Calculated properties

* Ag2ZnAlF7 in Imma: HSE06 computed least direct gap 3.89 eV
* SrY2O4 in Pnma: HSEsol computed least direct gap 5.24 eV, computed band gap with spin-orbit coupling 5.24 eV, density 5.51 g/cm³, energy above competing phases -7 meV/atom [measured: band gap 6.1 eV (vacuum-ultraviolet reflectance), density 5.28 g/cm³ (ceramic, 298 K, bulk density of sintered sample, 98.8% dense)]
* K<sub>2</sub>MgO<sub>10</sub>P<sub>2</sub>W in P1, #1: HSE06 computed least direct gap 4.76 eV
* BiHfKO<sub>6</sub>Sr in F-43m, #216: HSE06 computed least direct gap 3.28 eV
* BiClO<sub>3</sub>Ti in C2/m, #12: HSE06 computed least direct gap 4.12 eV, density 5.83 g/cm³, energy above competing phases 21 meV/atom
* Ag2MgSnTe4 in I-4: HSE06 computed least direct gap 1.09 eV
* Mg<sub>2</sub>N<sub>2</sub>Zn in I4/mmm, #139: HSE06 computed least direct gap 1.43 eV
* TlGd2CuSe4 in Cmcm: HSE06 computed least direct gap 1.90 eV
* PRhSe in P2<sub>1</sub>3, #198: HSE06 computed least direct gap 2.11 eV
* O<sub>8</sub>Pb<sub>6</sub>Si in F-43m, #216: HSE06 computed least direct gap 3.41 eV
* melilite-type BeCa<sub>2</sub>O<sub>7</sub>Si<sub>2</sub>: HSE06 computed least direct gap 7.16 eV
* BaO<sub>6</sub>PtTe in P312, #149: r2SCANh computed least direct gap 3.66 eV, computed band gap with spin-orbit coupling 3.46 eV, density 6.68 g/cm³, energy above competing phases -55 meV/atom
* La2(CN2)3 in C2/c: HSE06 computed least direct gap 4.10 eV, computed band gap with spin-orbit coupling 3.96 eV
* NdTe<sub>6</sub>Tl<sub>9</sub> in I4/m, #87: HSE06 (remark: 4f levels left out) computed least direct gap 1.07 eV
* orthorhombic CrDyO<sub>3</sub>: HSE06 (remark: 4f levels left out) computed least direct gap 4.50 eV [measured: band gap 3.28 eV (powder, UV-Vis diffuse reflectance)]
* P<sub>4</sub>SiSnZn<sub>2</sub> in I-4, #82: HSE06 computed least direct gap 2.14 eV